We ran HSE06 on LiGaGe6 (space group P6_1) and found that its calculated band gap is 1.18 eV.
We ran HSE06 on Ge3As2P (space group C2/m) and found that its calculated least direct gap is 0.91 eV.
We ran r²SCAN+U+rVV10 on Cu(BF4)F (space group P4/n) and found that its volume is 10.5 Å³ per atom.
We ran r²SCAN with the gap of HSE06, with independent particles on Cu3HfO4 (space group C2/m) (gap: HSE06, wavelength: 193, period: 100, width: 30, height: 150) and found that its film's refractive index n at 193 nm is 1.86 and its film's extinction coefficient k at 193 nm is 1.21.
We ran r²SCAN+rVV10 on Cu2TiTe3 (space group Pmmn) (temperature: 300) and found that its lattice thermal conductivity in its best direction at 300 K by the Boltzmann equation in r2SCAN is 2.67 W/(m K), its mean lattice thermal conductivity with one isotope of each element at 300 K by the Boltzmann equation in r2SCAN is 1.74 W/(m K), its share of the heat-carrying phonons' scattering that is by four-phonon collisions at 300 K by the Boltzmann equation in r2SCAN is 14.8 %, its free path beyond which half of the heat is carried at 300 K by the Boltzmann equation in r2SCAN is 18.2 nm, its lattice thermal conductivity along a at 300 K by the Boltzmann equation in r2SCAN is 2.67 W/(m K) and its lattice thermal conductivity along b at 300 K by the Boltzmann equation in r2SCAN is 1.90 W/(m K).
We ran HSE06+D3 on KCdGaAs2 (space group Pnma) and found that its calculated least direct gap is 0.47 eV, its density is 5.10 g/cm³ and its energy above competing phases is 46 meV/atom.
When MnCoP4 (space group P21212) is calculated with r2SCAN, the density is 5.15 g/cm³, the energy above competing phases is 91 meV/atom and the cohesive energy is 4.02 eV/atom.
When GaAl3P4 (space group P3m1) is calculated with HSE06, the calculated band gap is 2.44 eV.
We ran strained cells' levels (r²SCAN, without spin-orbit coupling) on CdZn7Se8 (space group F-43m) and found that its electrons' deformation potential is 6.0 eV.
When Zn2PdO3 (space group P-4m2) (temperature: 300) is calculated with Boltzmann equation in r²SCAN, the mean lattice thermal conductivity in r2SCAN at 300 K is 25.7 W/(m K), the lattice thermal conductivity in its worst direction at 300 K by the Boltzmann equation in r2SCAN is 14.33 W/(m K), the ratio of the best direction's lattice thermal conductivity to the worst's at 300 K by the Boltzmann equation in r2SCAN is 2.19, the mean width of the phonons, as a share of their frequency, at 300 K by the Boltzmann equation in r2SCAN is 0.64 % and the share of the lattice thermal conductivity that is tunnelling between modes at 300 K by the Boltzmann equation in r2SCAN is 1.47 %.
We ran r²SCAN+U on ThVO3 (space group Pnma) and found that its calculated band gap is 2.16 eV.
We ran r2SCAN on Ti7O9N2 (space group C2/m) and found that its formation energy is -2.89 eV per atom.
We ran PBEsol on CrTiO2N (space group Cc) and found that its net magnetic moment is 0.00 μB per atom.
We ran PBEsol on MoZn3 (space group Pm-3m) and found that its shear modulus is 88 GPa and its Young's modulus is 222 GPa.
When ZnGa2SnAs4 (space group I-4) is calculated with r²SCAN+rVV10, the shear modulus is 41 GPa and the Young's modulus is 104 GPa.
When Mg3SnBr3 (space group Pm-3m) is calculated with PBEsol, the formation energy is -0.75 eV per atom.
When SrCd2Sb2 (space group P-3m1) (temperature: 600, bands: hse06, carriers: holes, doping: 19) is calculated with r²SCAN's bands fitted to HSE06's (with spin-orbit coupling), the band gap of the bands used, in HSE06 with spin-orbit coupling is 0.40 eV.
We ran r2SCAN on Y4O4S3 (space group Amm2) and found that its volume is 16.9 Å³ per atom.
When trifluorosulfonium tetrafluoroborate ((SF3)(BF4)) (space group Pnma) is calculated with HSE06, the calculated band gap is 7.60 eV.
We ran r2SCAN on Rb2PtC2 (space group P4_122) and found that its volume is 26.2 Å³ per atom. Experiment gives Rb2PtC2 (P-3m1) a volume of 26.08 Å³/atom (diffraction).
When Ru2BeSi (space group Fm-3m) is calculated with r2SCAN, the formation energy is -0.56 eV per atom.
When CaLaAgSb2 (space group Cmc2_1) is calculated with r2SCAN, the shear modulus is 23 GPa and the Young's modulus is 58 GPa.
We ran HSE06, of the electrons alone, at long wavelengths on zinc orthosilicate (Zn2SiO4) (space group Pbca) and found that its birefringence is 0.025 and its refractive index is 1.739. In the lab, Zn2SiO4 (willemite, R-3) shows a size of the birefringence of 0.03 (at 589 nm) and a refractive index of 1.691 (at 589 nm).
We ran r2SCAN on iron palladium (FePd) (space group P4/nmm) and found that its shear modulus is 50 GPa and its Young's modulus is 137 GPa.